Calculated properties

HSE run on rhombohedral TiBaO3 finished: calculated largest gap near E_F = 4.112 eV, calculated HOMO-LUMO energy gap ΔE_HL = 4.112 eV; vs experimental value: TiBaO3 (P4mm): band gap = 3.2 eV (undoped)
HSE run on Ga6In2P3As5 [P1] finished: calculated largest gap near E_F = 1.351 eV, calculated HOMO-LUMO energy gap ΔE_HL = 1.351 eV
HSE run on Sn7GeO8 [P4mm] finished: calculated largest gap near E_F = 0.456 eV, calculated HOMO-LUMO energy gap ΔE_HL = 0.456 eV
SOGGA11 run on HgKC2N2I [Cmcm], substitutional Al on the Hg site (AlHg), 1 in 6 finished: calculated largest gap near E_F = 2.949 eV, calculated HOMO-LUMO energy gap ΔE_HL = 0.000 eV
mBJ run on tetragonal SiS2 [I-42d], substitutional Mo on the Si site (MoSi), 1 in 8 finished: calculated largest gap near E_F = 1.513 eV, calculated HOMO-LUMO energy gap ΔE_HL = 0.600 eV
vdW-DF-C09 run on KGeVCl6 [P312], neutral Cl interstitial, 27-atom cell finished: calculated largest gap near E_F = 0.935 eV, calculated HOMO-LUMO energy gap ΔE_HL = 0.000 eV
PBE0 run on AlGa3SiO8 [Cm] finished: calculated largest gap near E_F = 5.726 eV, calculated HOMO-LUMO energy gap ΔE_HL = 5.726 eV
HISS run on Cu2PtC6N8H6 [P-3m1], neutral H vacancy, 69-atom cell (remark: doubtful) finished: calculated largest gap near E_F = 3.365 eV
HISS run on tetragonal WBaO4, substitutional Ni on the W site (NiW), 1 in 8 (remark: doubtful) finished: calculated largest gap near E_F = 2.925 eV
HSE run on tetragonal scheelite BiVO4 [I41/a], Re substituting for V, 1 in 4 finished: calculated largest gap near E_F = 1.597 eV, calculated HOMO-LUMO energy gap ΔE_HL = 0.000 eV
HSE run on LaKSiSe4 [P2_1] finished: calculated largest gap near E_F = 3.144 eV, calculated HOMO-LUMO energy gap ΔE_HL = 3.144 eV
B3LYP run on copper mercury indium sulfide CuHg2InS4 [Pmn2_1] finished: calculated largest gap near E_F = 0.972 eV, calculated HOMO-LUMO energy gap ΔE_HL = 0.972 eV
DD-RSH-CAM run on Mn2MgP2O8F2 [P-1] finished: calculated largest gap near E_F = 5.405 eV, calculated HOMO-LUMO energy gap ΔE_HL = 5.405 eV, highest spin moment of any atom = 3.638 μ_B
HSE06+D3(BJ) run on AlSBr [C2/m] finished: calculated largest gap near E_F = 4.308 eV, calculated HOMO-LUMO energy gap ΔE_HL = 4.308 eV
N12 run on geikielite (TiMgO3) [R-3] finished: calculated largest gap near E_F = 3.522 eV, calculated HOMO-LUMO energy gap ΔE_HL = 3.522 eV; vs experimental value: band gap = 3.7 eV (298 K)
LDA run on MgZn3Si2O8 [Imm2], Au substituting for Mg, 1 in 4 finished: calculated largest gap near E_F = 2.071 eV, calculated HOMO-LUMO energy gap ΔE_HL = 0.000 eV
DD-r2SCANH run on beta-cristobalite SiO2 [I-42d], substitutional Re on the Si site (ReSi), 1 in 16 (remark: doubtful) finished: calculated largest gap near E_F = 5.984 eV; vs experimental value: SiO2 (P3221): optical gap = 8.5 eV (the onset of absorption, not the exciton's peak, at 80 K, by optical absorption, on a single crystal)
HSE run on Tl4ZrTe4 [C2/m] finished: calculated largest gap near E_F = 0.889 eV, calculated HOMO-LUMO energy gap ΔE_HL = 0.889 eV
mBEEF run on scheelite-type HfGeO4 finished: calculated largest gap near E_F = 4.886 eV, calculated HOMO-LUMO energy gap ΔE_HL = 4.886 eV
GGA-PBEsol run on NaHF2 [Pnnm], neutral missing F atom (VF), 32-atom cell finished: calculated largest gap near E_F = 5.266 eV, calculated HOMO-LUMO energy gap ΔE_HL = 0.658 eV
HSE run on YLuO3 [R-3], Sr substituting for Y, 1 in 6 finished: calculated largest gap near E_F = 5.032 eV, calculated HOMO-LUMO energy gap ΔE_HL = 0.547 eV, total magnetization of the cell = 1 μ_B, highest spin moment of any atom = 0.312 μ_B
WC run on rubidium hafnium fluoride Rb2HfF6 [P-3m1], substitutional Na on the Rb site (NaRb), 1 in 6 finished: calculated largest gap near E_F = 7.215 eV, calculated HOMO-LUMO energy gap ΔE_HL = 7.215 eV
HISS run on Sn3Pb3SSe5 [P3m1] finished: calculated largest gap near E_F = 0.484 eV, calculated HOMO-LUMO energy gap ΔE_HL = 0.484 eV
B1WC run on yttrium indium selenide YInSe3 [R-3], neutral missing Se atom (VSe), 30-atom cell finished: calculated largest gap near E_F = 1.860 eV, calculated HOMO-LUMO energy gap ΔE_HL = 1.860 eV
r2SCANh run on Cd4ZnSeTe4 [I-4m2] finished: calculated largest gap near E_F = 1.583 eV, calculated HOMO-LUMO energy gap ΔE_HL = 1.583 eV
DD-RSH-CAM run on Zn6Se5Te [Cm], neutral Te-on-Se antisite (site 4 of 5), 36-atom cell finished: calculated largest gap near E_F = 2.651 eV, calculated HOMO-LUMO energy gap ΔE_HL = 2.651 eV
revPBE0 run on ZnGeO3 ilmenite, substitutional Ag on the Ge site (AgGe), 1 in 8 (remark: doubtful: the run may have ended in a false, metastable or unconverged electronic or spin state) finished: calculated largest gap near E_F = 1.546 eV, calculated HOMO-LUMO energy gap ΔE_HL = 0.000 eV
DD-r2SCANH run on cesium potassium mercury arsenide Cs2K2HgAs2 [R-3m], neutral missing Hg atom (VHg), 28-atom cell (remark: doubtful) finished: calculated largest gap near E_F = 1.141 eV
HISS run on sodium iron selenide Na2FeSe2 [Ibam], neutral Fe self-interstitial (Fe_{i}), 30-atom cell (remark: not the ground state; doubtful: the cells may differ in a second way, such as a distortion that only some of them made, so their differences needn't come from the stated change) finished: calculated largest gap near E_F = 1.780 eV, calculated HOMO-LUMO energy gap ΔE_HL = 1.780 eV
revPBE0 run on MgCaAsO4F [C2/c], substitutional P on the As site (PAs), 1 in 4 finished: calculated largest gap near E_F = 7.347 eV, calculated HOMO-LUMO energy gap ΔE_HL = 7.347 eV
HSE run on ordered ZnSe0.25Te0.75 [P3m1], neutral Te antisite on the Se site (TeSe), 32-atom cell finished: calculated largest gap near E_F = 1.776 eV, calculated HOMO-LUMO energy gap ΔE_HL = 1.776 eV
r²SCAN run on As2Se3 [C2/m], Au substituting for As (6-fold site), 1 in 12 finished: calculated largest gap near E_F = 0.785 eV, calculated HOMO-LUMO energy gap ΔE_HL = 0.785 eV; vs experimental value: undoped As2Se3 (amorphous): optical gap = 1.8 eV (bulk glass)